Compound	Space group	Case	experiment	Method	Remark	Result
zirconium carbosulfide MAX phase	-	-	volume 15.12 Å³/atom (diffraction)	r2SCAN meta-GGA	-	volume per atom 15.5 A^3/atom
Mg2Te3O8	C2/c, monoclinic	-	-	HSE06 hybrid DFT	-	theoretical minimum direct band gap 4.96 eV; theoretical band gap with SOC 4.90 eV; crystallographic density Dx 4.84 g cm⁻³; energy above the lowest-energy combination of other phases -28 meV atom⁻¹
Tb2Al	Pnma	(101) surface	-	r2SCAN meta-GGA	-	E_vac − EF 3.34 eV
CuZn2GaS4 (001)	I-42m, tetragonal	-	-	r²SCAN+rVV10	-	E_surf 0.92 J/m^2
Mg3Al14O24	Cm, monoclinic	-	-	r2SCAN meta-GGA	-	net magnetic moment μ 0.00 Bohr magnetons per atom
YB4 (yttrium tetraboride)	P4/mbm, tetragonal	-	density 4.356 g/cm³ (X-ray density)	r2SCAN meta-GGA	-	crystallographic density Dx 4.33 g cm⁻³; energy above the lowest-energy combination of other phases -115 meV atom⁻¹; cohesive energy 6.42 eV per atom; total DOS at the Fermi energy 0.10 per eV per atom
TlSb	C2/m	(201) surface	-	r2SCAN meta-GGA	-	E_vac − EF 3.86 eV
Bi3AsS3	R3m, rhombohedral	-	-	r²SCAN+D4	-	K0 40 GPa
YCuS2	Pnma, orthorhombic	-	-	r2SCAN meta-GGA	-	K0 77 GPa
CdNi2TeO6	R3, rhombohedral	gap: HSE06, wavelength: 589, thickness: 500	-	r²SCAN+U with independent particles and HSE06's gap, where absorption reaches 1 per μm	by direct transitions alone, 0.68 eV above the indirect gap	absorption onset (α = 1 μm⁻¹) 3.58 eV
Mo2Co3Si	P63/mmc, hexagonal	-	-	r²SCAN+rVV10	the magnetic order is undecided	maximum atomic magnetic moment μ_max 0.16 Bohr magnetons; saturation magnetization 0.08 T; absolute DOS spin polarization at EF 18 %; energetic preference for ferromagnetism over the lowest-lying alternative ordering 1 meV per magnetic atom
Mg3ZnO4	Pm-3m	-	-	full matrix elements in PBEsol, on HSE06's bands	-	μn computed using full matrix elements 290 cm²/(V s)
Ba8Bi10O27	R-3	-	-	r2SCAN meta-GGA	-	volume per atom 16.7 A^3/atom
SrPd2Al5	Immm, orthorhombic	-	-	r²SCAN, with independent particles	-	extinction coefficient k of the film at 193 nm 1.58; film refractive index at 193 nm 0.95; thickness giving an optical density (OD) of 3 at a wavelength of 193 nm 72 nm
AlGeTe	R-3m	-	-	r2SCAN meta-GGA	-	clamped-ion dielectric permittivity ε(∞) 8.97
AgCuSnTe3	P21/m, monoclinic	-	-	r²SCAN+rVV10	-	mean imaginary relative permittivity ε″ due to interband transitions in the 800–2500 nm range 31.6; mean absorption cross section per unit volume of a small sphere in water at wavelengths from 700 to 1350 nm 7.2 μm² per μm³; mean absorption cross section per unit volume of a small sphere in water at wavelengths from 400 to 700 nm 14.9 μm² per μm³
Sb3Se2S	P-3m1	-	-	HSE06 with spin-orbit coupling	-	bandgap calculated using HSE06 with SOC 0.00 eV; E_inv (HSE06, negative for inverted bands) -0.37 eV
Tb3CuO6	P-1, triclinic	gap: HSE06, wavelength: 207, period: 100, width: 30, height: 150	-	Meep, on r²SCAN+U with the gap of HSE06	-	207 nm extinction ratio as a wire-grid polarizer 12.2 dB; TM transmittance of the wire-grid polarizer at 207 nm 48 %
NaLa(SO4)2	P-1	-	-	r²SCAN+rVV10	-	K0 73 GPa
2H-molybdenum(IV) sulfide	P63/mmc, hexagonal	-	-	PBEsol, with the gap widened to HSE06's	-	optical dielectric constant ε∞ with the gap opened to match HSE06 10.9; total (electronic + ionic) dielectric constant with the gap shifted to that of HSE06 11.1
double perovskite barium indium tantalate	-	-	-	G₀W₀@r²SCAN	-	theoretical direct–fundamental quasiparticle gap difference (G₀W₀, electron–hole interaction neglected) 0.00 eV
NdCu3Ni4O12	Im-3, cubic	-	-	r2SCAN meta-GGA	4f moments left out	net magnetic moment μ 0.20 Bohr magnetons per atom
AgMg2GaSe4	I-42m, tetragonal	-	-	r²SCAN with the gap of HSE06, with independent particles	-	extinction coefficient k of the film at 532 nm 0.00; film refractive index at 532 nm 2.55
Cd5OS4	Cmc21, orthorhombic	-	-	r²SCAN+rVV10	-	formation energy per atom -0.86 eV per atom
CePd5Al2	I4/mmm, tetragonal	-	saturation moment per atom 0.25 μB (tetragonal ZrNi2Al5-type, single crystal, in a saturating field, 0.3 K, capacitive Faraday magnetometry)	r²SCAN+rVV10	the magnetic order is undecided	maximum atomic magnetic moment μ_max 0.77 Bohr magnetons; saturation magnetization 0.07 T; absolute DOS spin polarization at EF 57 %
Ba3TiO5	I4/mcm, tetragonal	-	-	MPB, on r²SCAN with the gap of HSE06	-	lower wavelength bound of a waveguide's anomalous-dispersion regime 626 nm
inverse spinel magnesium gallate	P4122, tetragonal	-	-	r2SCAN meta-GGA	-	formation energy per atom -2.39 eV per atom
Nb5W	Cmmm, orthorhombic	-	-	the Boltzmann equation for a metal (on r²SCAN's electron-phonon coupling, with PBEsol's spin-orbit correction)	-	300 K mean free path of conduction electrons 3.4 nm; intrinsic (phonon-limited) resistivity ρ at 300 K 18.88 μΩ cm; line resistivity at 8 nm linewidth and 300 K (square cross-section, r2SCAN with any spin-orbit coupling correction) 20.6 μΩ cm; Drude momentum relaxation time of electrons at 300 K in r2SCAN, with any spin-orbit coupling correction included 4.7 fs; r2SCAN electrical resistivity anisotropy ratio (max/min, including any SOC correction) 1.49; r2SCAN electron-phonon resistivity at 300 K in the lowest-resistivity direction, including any SOC correction 15.15 μΩ cm
MgHfPd	P4/nmm, tetragonal	compare: mixture	-	RPBE	-	Eg (RPBE) 0.00 eV
Fe2Co3Ga	P-3m1, trigonal	-	-	r2SCAN meta-GGA	-	K0 209 GPa
Cd4MnTe5	I-4	-	-	r2SCAN meta-GGA	-	net magnetic moment μ 0.00 Bohr magnetons per atom
GdRuSn	P4/nmm, tetragonal	-	-	r2SCAN meta-GGA	-	formation energy per atom -0.58 eV per atom